Computed values

HSE06 gives CaFeSi2O6 (C2/c) (no spin) a calculated direct gap Eg,dir of 4.486 eV.
WC predicts that Ge (germanium) (at 8 GPa) has a calculated direct gap Eg,dir of 0.667 eV.
HSE03 gives W2Mo2S7Se (P3m1, No. 156) a calculated direct gap Eg,dir of 1.926 eV.
TPSS predicts that an ultrathin sheet of ZrPtS2Se2 (uniaxial strain of +3% in the sheet plane, transverse to the shortest primitive vector) has a calculated direct gap Eg,dir of 0.918 eV.
HSE06@PBE predicts that Ga7P4As3 (R3) (-0.5% biaxial strain in the (0001) plane) has a calculated direct gap Eg,dir of 2.177 eV.
PBE gives Y2TaNbO8 (C2, No. 5) (+0.75% equibiaxial strain in (010)) a calculated direct gap Eg,dir of 3.956 eV.
PBEsol gives Cs3ZnCl5 (I4/mcm, No. 140) (+1.5% strain along the [100] axis, no transverse cell relaxation) a calculated direct gap Eg,dir of 4.352 eV.
LDA predicts that Sr2BiNbO6 (I4/m) (at 2.5 GPa) has a calculated direct gap Eg,dir of 2.093 eV.
PBEsol predicts that GaAlB2N4 (Cm) (-3% uniaxial strain along [001]) has a calculated direct gap Eg,dir of 3.960 eV.
PBEsol gives an ultrathin sheet of VReSe4 (at the lattice parameters of VReS4) a calculated direct gap Eg,dir of 1.180 eV.
r²SCAN0 predicts that Na3VO4 (I-42m) (+2.4% biaxial strain in the (001) plane) has a calculated direct gap Eg,dir of 6.650 eV.
HSE06@PBE predicts that CdAgPO4 (Cmcm, No. 63) has a calculated direct gap Eg,dir of 3.593 eV.
LDA predicts that Al4Sb2AsP (P-42m, No. 111) has a calculated direct gap Eg,dir of 0.558 eV.
r2SCAN gives Cs2HgSe2 (Pbam, No. 55) a calculated direct gap Eg,dir of 2.330 eV. In the lab, it shows an optical gap of 3.0 eV (at an unstated temperature, by diffuse reflectance, on a powder).
HSE06@PBE predicts that InGa2N3 (P3m1) (+2% biaxial strain in the (0001) plane) has a calculated direct gap Eg,dir of 1.412 eV.
LDA predicts that Li2AgSb (Cmcm) (+1.6% biaxial strain in the (001) plane) has a calculated direct gap Eg,dir of 0.223 eV.
HSE06 gives In4GaAlP6 (Cm, No. 8) a calculated direct gap Eg,dir of 1.913 eV.
HSE06+D3(BJ) gives YSc2InN4 (R3m) a calculated direct gap Eg,dir of 2.697 eV.
PBEsol gives RbI (rubidium iodide) (Fm-3m, No. 225) (at the lattice parameters of RbBr) a calculated direct gap Eg,dir of 4.037 eV. Measurements on unstrained RbI (Fm-3m) find an optical gap of 5.7 eV (lowest absorption peak).
PBE predicts that Ti3N2O3 (Cm, No. 8) (-1% equibiaxial strain in (010)) has a calculated direct gap Eg,dir of 1.736 eV.
PBE+D3(BJ) gives NaNO3 (R3m) a calculated direct gap Eg,dir of 2.616 eV.
RPBE gives PbSnO2 (P4mm, No. 99) (+1% [110] uniaxial strain) a calculated direct gap Eg,dir of 1.871 eV.
HSE06@PBE predicts that BeZnSTe (Cm) (+1.6% biaxial strain in the (001) plane) has a calculated direct gap Eg,dir of 2.692 eV.
PBE gives SnSiO4 (Cmmm) a calculated direct gap Eg,dir of 2.110 eV.